Simulation summary

monoclinic ordered Hf0.5Zr0.5S3 in Pm was studied in HSE06, where its calculated energy band gap equals 2.0 eV.

cubic Cr2Ti in Fd-3m was studied in r²SCAN, where its calculated energy band gap equals 0.0 eV.

Within G0W0 with spin-orbit coupling, Ti2SnO5 in Pmmn is found to have a calculated energy band gap of 3.2 eV.

Within r²SCAN, NaCl-type InSe is found to have a calculated energy band gap of 0.0 eV. In experiments on InSe (layered), the band gap is 1.29 eV (indirect).

cubic N8H32TiTe3Br24 in Pm-3m (start: r²SCAN) was studied in GW (G₀W₀@r2SCAN), where its calculated energy band gap equals 3.0 eV.

monoclinic Sn7MgBa8O16 in Cm was studied in r2SCANh, where its calculated energy band gap equals 2.0 eV.

Within DD-r2SCANH with spin-orbit coupling, NaGaSiO4 in P63 is found to have a calculated energy band gap of 8.3 eV.

CuHg2BSe4 in I-4 was studied in HSE06, where its calculated energy band gap equals 0.7 eV.

Within HSE06, trigonal Mg2CaF6 in P-31m is found to have a calculated energy band gap of 9.6 eV.

GaSiTe in R-3m was studied in DD-r2SCANH with spin-orbit coupling, where its calculated energy band gap equals 1.2 eV.

Within HSE06, Cu2GeS3 in Imm2 is found to have a calculated energy band gap of 0.7 eV. In experiments on Cu2GeS3 (Cc), the band gap is 1.65 eV (powder, 295 K, quantum-efficiency edge).

delafossite AlCuO2 in R-3m was studied in HSE06, where its calculated energy band gap equals 3.5 eV.

Within r²SCAN, rhombohedral In4HgP4S in R3m is found to have a calculated energy band gap of 0.8 eV.

Zn2Si2AsP3 in C2 was studied in HSE06 with spin-orbit coupling, where its calculated energy band gap equals 1.9 eV.

Mg2V3O8 in P63mc was studied in HSE06, where its calculated energy band gap equals 2.4 eV.

Within HSE06, Cu4Te3Se in Pmn21 is found to have a calculated energy band gap of 0.0 eV.

rhombohedral CrSe7F48 in R-3 was studied in HSE06+D3, where its calculated energy band gap equals 3.9 eV.

ScZr12In3 in P4/mmm was studied in r²SCAN, where its calculated energy band gap equals 0.0 eV.

Within DD-r2SCANH with spin-orbit coupling, tetragonal BeZnTe2 in P-4m2 is found to have a calculated energy band gap of 2.5 eV.

tetragonal GaCd2CuSe4 in I-42m was studied in DD-r2SCANH with spin-orbit coupling, where its calculated energy band gap equals 1.3 eV.

monoclinic Mo16Y15PrO48 in Cm was studied in r2SCAN+U (remark: 4f levels left out), where its calculated energy band gap equals 3.1 eV.

Within r²SCAN, triclinic ordered CuIn0.5Al0.5Se0.5S1.5 in P1 is found to have a calculated energy band gap of 1.0 eV.

monoclinic GaCdCuSe3 in Cm was studied in HSE06, where its calculated energy band gap equals 0.8 eV.

Within r²SCAN, rhombohedral InMg2SbO6 in R3 is found to have a calculated energy band gap of 3.1 eV.